DFT results

Y₂O (I4₁/amd, #141) by HSE06 → theoretical VBM–CBM gap 0.00 eV
Zn₃Co (I4/mmm, #139) by PBEsol+DMFT → largest screened d-shell local moment in the paramagnetic phase 0.396 μ_B, highest instantaneous on-site magnetic moment of the d electrons 1.332 μ_B, quasiparticle mass enhancement factor m*/m_b 1.627
La4Ag2CdGa (R-3m) by PET-OMat-S (machine-learned potential) → incompressibility 48 GPa
inverse Heusler CoFe₂Ge, +1% uniaxial strain parallel to [001] by PBEsol → atomic volume 11.2 Å³ per atom
ordered Mo₀.₅W₀.₅Ir₂Al (P4/mmm, #123) by r²SCAN → density of states N(E) averaged over approximately E_F ± 0.2 eV 0.263 states/eV per atom
AgLi₅S₄ (C2/m, #12) by LDA (remark: doubtful: the gap is so narrow that the bands may be crossed or inverted) → theoretical direct band gap 0.808 eV
HfTa2VC3 (R3m) by vdW-DF-C09 → theoretical VBM–CBM gap 0.00 eV
Hf₃Ca₄O₁₀ (I4/mmm, #139) by SCAN0 → theoretical direct band gap 6.676 eV
NiRuMoW (Pmm2, #25), -0.8% uniaxial strain parallel to [010] by r²SCAN → a-axis lattice constant 2.763 Å, cell length b 4.288 Å, cell parameter along the c axis 4.694 Å, mass density 13.12 g cm⁻³, avg. NN distance r_NN 2.642 Å, shortest W nearest-neighbour distance 2.663 Å
La3Mg4Lu (P4/mmm) by PBEsol (remark: doubtful: the k-mesh, or the interpolation on it, may be too coarse) → cell parameter along the c axis 15.53 Å
ordered AgInS₀.₅Te₁.₅ (C2, #5), at 6 GPa by HSE06 → theoretical VBM–CBM gap 1.45 eV
C₆H₁₃ClN₂ (Cmc2₁, #36), at 3 GPa by rVV10 → atomic volume 7.1 Å³ per atom; vs measured: C6H13ClN2 (Cmc21) at ambient pressure: volume 8.37 Å³/atom (120 K, diffraction)
CuPt₄CoRu₂ (P4/mmm, #123) by r²SCAN → a-axis lattice constant 3.840 Å, cell parameter along the c axis 7.670 Å, mass density 16.23 g cm⁻³, avg. NN distance r_NN 2.708 Å
CrP (I4₁md, #109), lattice fixed to that of VP by r²SCAN → avg. NN distance r_NN 2.354 Å, average distance from the Cr site to its 6 nearest neighbors 2.389 Å
LiHTe (Pmc2₁, #26) by HSE06@PBE → theoretical VBM–CBM gap 2.70 eV
Ni₁₂PdFe₃ (P4/mmm, #123) by r²SCAN → magnetization M 1.10 μB per atom